In experiments on LaCuOTe (P4/nmm), the band gap is 2.29 eV (powder, 293 K, diffuse reflectance). HSE06 predicts that lanthanum copper oxytelluride [#129] has a calculated band gap of 2.17 eV.
r2SCAN+D4 gives Sc2GeCl2 (0001) [#166] a work function of 4.43 eV.
Boltzmann equation in r2SCAN+rVV10, with Al's mass set to 112.4 gives defect chalcopyrite CdAl2Te4 (temperature: 300, mass of: Al, mass: 112.4) a mean lattice thermal conductivity at 300 K by the Boltzmann equation in r2SCAN, with one element's mass changed of 3.65 W/(m K), a lattice thermal conductivity in its best direction at 300 K by the Boltzmann equation in r2SCAN, with one element's mass changed of 4.15 W/(m K), a lattice thermal conductivity in its worst direction at 300 K by the Boltzmann equation in r2SCAN, with one element's mass changed of 3.40 W/(m K), a ratio of the best direction's lattice thermal conductivity to the worst's at 300 K by the Boltzmann equation in r2SCAN, with one element's mass changed of 1.22, a mean lattice thermal conductivity with one isotope of each element at 300 K by the Boltzmann equation in r2SCAN, with one element's mass changed of 3.69 W/(m K) and a mean width of the phonons, as a share of their frequency, at 300 K by the Boltzmann equation in r2SCAN, with one element's mass changed of 1.00 %.
HSE06 predicts that ordered BeTe0.75Se0.25 [#121] has a volume of 20.9 Å³/atom.
r²SCAN predicts that aluminum diboride [#191] has a spread of the superconducting gap over the Fermi surface in r2SCAN, with any correction for spin-orbit coupling of 98 %, a London penetration depth without defects in r2SCAN, with any correction for spin-orbit coupling of 26 nm, a coherence length without defects in r2SCAN, with any correction for spin-orbit coupling of 535 nm, a product of λ and the phonons' mean square energy in r2SCAN, with any correction for spin-orbit coupling of 1621 meV² and a logarithmic mean energy of the phonons that couple of 47.4 meV.
r²SCAN predicts that Gd2CoSn6 [#65] has a net magnetic moment of 0.00 μB/atom.
r2SCAN, from the optical spectrum gives ScNiSi [#62] a plasma energy of the free electrons of 3.38 eV.
r2SCAN+rVV10 predicts that CaY3Se4 [#139] has a contrast of the reflectance between polarisations at 633 nm of 5 points and a redness a* less yellowness b* of -43.7.
HSE06 predicts that ZnGeAsP [#24] has a formation energy of -0.25 eV/atom.
rev-vdW-DF2 predicts that PdTeBrCl [P-1] has a formation energy of -0.49 eV/atom.
HSE06 gives CsNaHfTe3 [Cmcm] a calculated least direct gap of 0.90 eV.
r²SCAN gives C14 HfAl2 a bulk modulus of 128 GPa.
the Boltzmann equation for a metal (r2SCAN, scaled by Ziman's formula, with PBEsol's spin-orbit correction) predicts that HfVP [#62] has a phonon-limited resistivity at 77 K by Ziman's formula in r2SCAN, with any correction for spin-orbit coupling of 4.59 μΩ cm.
r2SCAN+DMFT at 600 K with a fixed double counting predicts that Fe5Pt3 [Cmmm] has a resistivity's change with a tenth of the assumed scattering rate of 5 %, a paramagnet's power factor at 600 K by DMFT of 0.7 μW/(cm K²) and a paramagnet's electronic thermal conductivity at 600 K by DMFT of 17.0 W/(m K).
r²SCAN predicts that Nb2Co3Si Laves phase has a bulk modulus of 210 GPa.
r²SCAN predicts that Ba5Bi2O2 [#12] has a formation energy of -1.67 eV/atom.
Boltzmann equation in r2SCAN+rVV10 gives ordered Hg0.2Cd0.8Te [#160] a share of the lattice thermal conductivity that is tunnelling between modes at 300 K by the Boltzmann equation in r2SCAN of 7.73 %, a ratio of the best direction's lattice thermal conductivity to the worst's at 300 K by the Boltzmann equation in r2SCAN of 1.49, a lattice thermal conductivity in its worst direction at 300 K by the Boltzmann equation in r2SCAN of 1.03 W/(m K), a mean width of the phonons, as a share of their frequency, at 300 K by the Boltzmann equation in r2SCAN of 4.28 % and a mean lattice thermal conductivity at 300 K by the Boltzmann equation in r2SCAN of 1.36 W/(m K).
r2SCAN+rVV10 gives CsPrS2 [#194] (remark: 4f moments left out) a net magnetic moment of 0.00 μB/atom.
r²SCAN gives Zr5Al3 [#140] a shear modulus of 58 GPa and a Young's modulus of 147 GPa.
Measurements on Mn4Ta2O9 (P-3c1) find an ordered moment of 4.8 μB (trigonal corundum-derived, for Mn, 1 K, powder neutron diffraction). r2SCAN+U gives Mn4Ta2O9 [#165] a largest atomic moment of 4.22 μB, a magnetisation of 0.00 T and a lead of parallel spins over the best other order of -40 meV per magnetic atom.
LDA against the same mixture relaxed again predicts that HfZr5N6 [C2/m] (compare: mixture) has an energy in LDA above the mixture of its competing phases of 10 meV per atom.
r²SCAN predicts that HgBeTe2 [I-42d] (temperature: 900, carriers: electrons, doping: 19) has a share of polar phonons in the pure crystal's scattering of electrons at 900 K of 88 %, a rate at which polar phonons scatter electrons in the pure crystal at 900 K of 205.5 per ps, a conductivity with 10¹⁹ electrons per cm³ at 900 K by AMSET of 28 S/cm, an electrons' deformation potential of 3.8 eV, an electronic permittivity, as AMSET was given it of 9.5 and a static permittivity, as AMSET was given it of 15.1.
Boltzmann equation in r2SCAN predicts that TlScS2 [P63/mmc] has a share of the lattice thermal conductivity that is tunnelling between modes at 300 K by the Boltzmann equation in r2SCAN of 6.04 %, a ratio of the best direction's lattice thermal conductivity to the worst's at 300 K by the Boltzmann equation in r2SCAN of 2.66, a lattice thermal conductivity in its worst direction at 300 K by the Boltzmann equation in r2SCAN of 1.09 W/(m K), a mean width of the phonons, as a share of their frequency, at 300 K by the Boltzmann equation in r2SCAN of 5.52 % and a mean lattice thermal conductivity in r2SCAN at 300 K of 2.3 W/(m K).
r²SCAN predicts that La2Cu5Ge3 [#99] (spin-orbit: if heavy) has a phonon-limited resistivity at 300 K along the best direction of 26.07 μΩ cm, a ratio of the highest to the lowest resistivity by direction of 1.11, a phonon-limited resistivity at 77 K by Ziman's formula in r2SCAN, with any correction for spin-orbit coupling of 5.55 μΩ cm, a rise of the phonon-limited resistivity with temperature at 300 K in r2SCAN, with any correction for spin-orbit coupling of 0.348 % per K, a Drude lifetime of the electrons at 300 K in r2SCAN, with any correction for spin-orbit coupling of 8.9 fs and a plasma energy in r2SCAN, with any correction for spin-orbit coupling of 4.44 eV.
r²SCAN predicts that Ba2AsCl (10-17) [#166] has a surface energy of 0.36 J/m2.
HSE06 gives cadmium diphosphide [#33] a formation energy of -0.20 eV/atom.
r2SCAN+rVV10 gives Hg3In2Se6 [#146] a formation energy of -0.44 eV/atom.
r2SCAN with independent particles and HSE06's gap, where absorption reaches 1 per μm predicts that HfZr2N4 [#63] (remark: by direct transitions alone, 0.78 eV above the indirect gap) has a photon energy at which absorption reaches 1 per μm of 1.53 eV.
r²SCAN gives CdInAsS [#160] an electronic permittivity by r2SCAN of 8.55.
HSE06 with spin-orbit coupling gives AlSiCN [#31] a spin splitting at the conduction edge in HSE06 of 2 meV, a band gap with spin-orbit coupling in HSE06 of 3.99 eV, a spin splitting at the valence edge in HSE06 of 0.000 meV, a linear coefficient of the valence edge's spin splitting in HSE06 of 0.00 eV Å, an excess of the least direct gap over the band gap with spin-orbit coupling in HSE06 of 0.75 eV and a valley splitting of the valence edge in HSE06 of 0.000 meV.
r²SCAN gives ordered Sr0.75Ca0.25Ge2 [#155] a density of 4.86 g/cm³, an energy above competing phases of 82 meV/atom, a cohesive energy of 3.70 eV/atom and a states at Fermi level of 0.06 per eV per atom.
r²SCAN predicts that CaRu2SiC [Cmcm] has a volume of 15.1 Å³/atom.